Calculated properties

TiRuCu₂ in No. 123 by GGA-PBEsol -> N(E) within ~0.2 eV of EF 0.271 states/eV per atom, Fermi velocity averaged over the Fermi surface 3.068 10⁵ m/s, Hill-averaged shear modulus GH 86.24 GPa, Hill-averaged Young's modulus 226.3 GPa, C11 273.1 GPa, C12 201.6 GPa
Al in No. 139 by r2SCAN meta-GGA -> N(E) within ~0.2 eV of EF 0.402 states/eV per atom
ordered Mg₀.₂₅Cd₀.₇₅ in No. 221, using the MgIn₃ cell parameters by vdW-DF3-opt2 -> N(E) within ~0.2 eV of EF 0.408 states/eV per atom, Fermi velocity averaged over the Fermi surface 12.33 10⁵ m/s
Ti2CuAl in P4/mmm by r2SCAN+rVV10 -> N(E) within ~0.2 eV of EF 1.137 states/eV per atom, Fermi velocity averaged over the Fermi surface 3.041 10⁵ m/s
TiAgCuSn in No. 216 by vdW-DF2 -> N(E) within ~0.2 eV of EF 1.138 states/eV per atom, Fermi velocity averaged over the Fermi surface 2.159 10⁵ m/s, C11 58.48 GPa, C12 77.12 GPa, C44 15.43 GPa
Sr₂Ru₄Ge₂AsP in No. 38, biaxially strained by +1% in the (100) plane by AM05 -> N(E) within ~0.2 eV of EF 0.448 states/eV per atom, energy difference ΔE with respect to the unstrained lattice 2.183 meV per atom, mean in-plane stress (negative in compression) 1.944 GPa
TaVMoRu in No. 216 by DFT-LDA -> N(E) within ~0.2 eV of EF 0.542 states/eV per atom
MgTaRh₂ in No. 225 by rev-vdW-DF2 -> N(E) within ~0.2 eV of EF 0.777 states/eV per atom, Fermi velocity averaged over the Fermi surface 3.010 10⁵ m/s
IrCu₈ in No. 139, under uniaxial strain of +1.5% in the [110] direction by r2SCAN meta-GGA -> N(E) within ~0.2 eV of EF 0.437 states/eV per atom, energy difference ΔE with respect to the unstrained lattice 0.732 meV per atom, stress along the uniaxial loading direction (positive for tension) 1.226 GPa
Mg₂ZnAl₆ in No. 12 by r2SCAN+SOC -> N(E) within ~0.2 eV of EF 0.325 states/eV per atom
Hf2IrAl3 in R-3m by r2SCAN meta-GGA -> N(E) within ~0.2 eV of EF 0.522 states/eV per atom, Drude plasma energy ħω_p averaged over directions 4.109 eV, basal-plane Drude plasma energy ħω_p 3.938 eV, c-axis unscreened plasma energy 4.433 eV, product of resistivity and electron mean free path, averaged over directions 14.55 10⁻¹⁶ Ω m², basal-plane ρλ 15.55 10⁻¹⁶ Ω m²
V₄RhAu₃ in No. 139 by GGA-PBEsol -> N(E) within ~0.2 eV of EF 0.957 states/eV per atom, Hill-averaged shear modulus GH 107.3 GPa, Hill-averaged Young's modulus 277.0 GPa, C11 419.7 GPa, C12 86.77 GPa, C13 160.8 GPa
Ta2ZrSi6 in C222 by r2SCAN meta-GGA -> N(E) within ~0.2 eV of EF 0.203 states/eV per atom
Ag₃BiTe₄ in No. 12 by TASK -> N(E) within ~0.2 eV of EF 0.342 states/eV per atom
MgNb₂Ti in No. 123, using the MgZr₂Ti cell parameters by HISS+SOC -> N(E) within ~0.2 eV of EF 0.987 states/eV per atom, Fermi velocity averaged over the Fermi surface 2.456 10⁵ m/s
RuIr₄ in No. 166 by BLYP -> N(E) within ~0.2 eV of EF 0.926 states/eV per atom
SrCaNiGa in R3m by r2SCAN meta-GGA -> N(E) within ~0.2 eV of EF 0.833 states/eV per atom, Fermi velocity averaged over the Fermi surface 3.913 10⁵ m/s, Drude plasma energy ħω_p averaged over directions 4.239 eV, basal-plane Drude plasma energy ħω_p 4.591 eV, c-axis unscreened plasma energy 3.428 eV, product of resistivity and electron mean free path, averaged over directions 13.99 10⁻¹⁶ Ω m²
Ca3La2 in R-3m, at 4 GPa by HSE06 hybrid DFT -> N(E) within ~0.2 eV of EF 0.874 states/eV per atom
Y₄SiGeS₂ in No. 119 by SCAN+rVV10 (remark: doubtful: the average over energy may be far from the value at the Fermi level itself, and can even change the other way) -> N(E) within ~0.2 eV of EF 0.167 states/eV per atom
Hf₃Se₂ in No. 139, under uniaxial strain of +1.5% in the [110] direction by r2SCAN+D3(BJ) -> N(E) within ~0.2 eV of EF 0.299 states/eV per atom, energy difference ΔE with respect to the unstrained lattice 3.938 meV per atom, stress along the uniaxial loading direction (positive for tension) 3.817 GPa
YAlSn in P-6m2 by HSE06 hybrid DFT -> N(E) within ~0.2 eV of EF 0.133 states/eV per atom, Hill-averaged shear modulus GH 36.98 GPa, Hill-averaged Young's modulus 94.09 GPa, C11 130.7 GPa, C12 78.15 GPa, C13 31.64 GPa
In₃BN₂P₂ in No. 156 by GGA-PBEsol -> N(E) within ~0.2 eV of EF 0.103 states/eV per atom
NbRuIrCo in Pmmm, at 6 GPa by GGA-PBEsol -> N(E) within ~0.2 eV of EF 0.817 states/eV per atom, Fermi velocity averaged over the Fermi surface 4.225 10⁵ m/s
PbFeO₃ in No. 221 by r2SCAN meta-GGA -> N(E) within ~0.2 eV of EF 0.163 states/eV per atom, spin polarization near EF 32.32 %, largest single-site spin moment (m_max) 3.309 μB; vs expt.: PbFeO3 (charge-ordered orthorhombic perovskite superstructure, Cmcm): ordered moment 3.8 μB (for Fe, 2 K, neutron powder diffraction)